Calculated properties

DFT-r2SCAN run on hexagonal germania, no spin finished: formation energy per atom = -1.74 eV/atom; vs observed: GeO2 (hexagonal, P3121): formation enthalpy -132.6 kcal/mol
DFT-r2SCAN run on RhNaAs (Cmcm) finished: mass density = 5.92 g/cm^3, E_hull (compound itself excluded from the hull) = 109 meV atom⁻¹, cohesive energy = 3.61 eV/atom, total DOS at the Fermi energy = 0.50 per eV per atom
r2SCAN+rVV10 run on vanadium diiodide (R-3m) finished: atomic volume = 32.0 A^3/atom
DFT-HSE06 run on PaScF8 (Pm-3m) finished: calculated bandgap = 5.78 eV
DFT-r2SCAN run on IrTeBr (P3m1) finished: atomic volume = 27.4 A^3/atom
r2SCAN+U run on ScFeNa2O4 (R-3m) (remark: the magnetic order is undecided) finished: net magnetization = 0.62 μB/atom
DFT-r2SCAN run on GdLuGa2Al4 (P4/mmm) finished: maximum local moment m_max = 7.13 μB, saturation magnetization = 0.00 T, absolute spin polarisation at the Fermi level = 0.0 %, energy of the lowest non-ferromagnetic order relative to the ferromagnetic state = -25 meV per magnetic atom
r2SCANh run on rhombohedral perovskite LAO finished: atomic volume = 10.8 A^3/atom; vs observed: volume 10.85 Å³/atom (diffraction)
r2SCAN+U+rVV10 run on CrNiO3 (R3c) finished: mass density = 5.62 g/cm^3, E_hull (compound itself excluded from the hull) = 51 meV atom⁻¹, total DOS at the Fermi energy = 0.19 per eV per atom
DFT-PBE run on LuAsS (Pnma) finished: formation energy per atom = -1.47 eV/atom
DFT-r2SCAN run on Pa4BiTe3 (Im-3m), no spin finished: atomic volume = 26.3 A^3/atom
HSEsol run on AlTlSe3 (Cc) finished: atomic volume = 27.7 A^3/atom
DFT-PBE run on SnVNbTi (Pmmm) finished: atomic volume = 17.5 A^3/atom
DFT-HSE06 run on AuCsSe (Cmcm) finished: calculated bandgap = 2.58 eV
DFT-r2SCAN run on Ni2YLaC4 (Amm2) finished: compression modulus = 154 GPa
DFT-PBE run on Mn2LiTeO6 (Pc) finished: net magnetization = 0.00 μB/atom
DFT-r2SCAN run on Rh2LuSb (Fm-3m) finished: net magnetization = 0.00 μB/atom
DFT-r2SCAN run on U10C2S3 (P-3m1) finished: calculated bandgap = 0.00 eV
DFT-r2SCAN run on Ta3Ac2Rb3O12 (R3m) finished: formation energy per atom = -3.04 eV/atom
DFT-r2SCAN run on SmNdO3 (Ibca) (remark: 4f levels left out) finished: calculated bandgap = 4.16 eV
DFT-PBE run on Ir5TaBaB2 (P4/mmm) finished: formation energy per atom = -0.45 eV/atom
DFT-r2SCAN run on Mo6CaSe2S6 (R-3) finished: mass density = 5.53 g/cm^3, E_hull (compound itself excluded from the hull) = 33 meV atom⁻¹, cohesive energy = 4.85 eV/atom, total DOS at the Fermi energy = 0.46 per eV per atom
DFT-PBE run on Sn2Nb3Ti3 (R32) finished: maximum local moment m_max = 0.08 μB, saturation magnetization = 0.03 T, absolute spin polarisation at the Fermi level = 2 %, energy of the lowest non-ferromagnetic order relative to the ferromagnetic state = 0.0 meV per magnetic atom
DFT-r2SCAN run on SnMn2OF4 (Imm2) finished: formation energy per atom = -2.41 eV/atom
DFT-r2SCAN run on MnAcGe (Pnma) finished: formation energy per atom = -0.54 eV/atom
DFT-r2SCAN run on Co3Mn3B2 (Amm2) finished: atomic volume = 10.1 A^3/atom
r2SCAN+rVV10 run on CdHg2Tl2Te4 (C2/c) finished: formation energy per atom = -0.31 eV/atom
r2SCAN+U run on NiTl3Cl5 (Cmcm) finished: maximum local moment m_max = 1.65 μB, saturation magnetization = 0.00 T, energy of the lowest non-ferromagnetic order relative to the ferromagnetic state = -7.2 meV per magnetic atom
PBE+D3 run on SbBr2F (I-4) finished: mass density = 3.79 g/cm^3
DFT-r2SCAN run on Rh4GdB4 (P42/nmc) finished: atomic volume = 11.7 A^3/atom
RPBE run on Ti2Fe2Li4O9 (Cmmm), compare: mixture finished: GGA-RPBE atomic volume = 10.50 A^3/atom, ΔE_f (RPBE) = -2.054 eV/atom, RPBE max. site moment = 3.59 μB
r2SCAN+U+rVV10 run on MnHg3O2F6 (R-3m) finished: maximum local moment m_max = 2.49 μB, saturation magnetization = 0.00 T, energy of the lowest non-ferromagnetic order relative to the ferromagnetic state = -1 meV per magnetic atom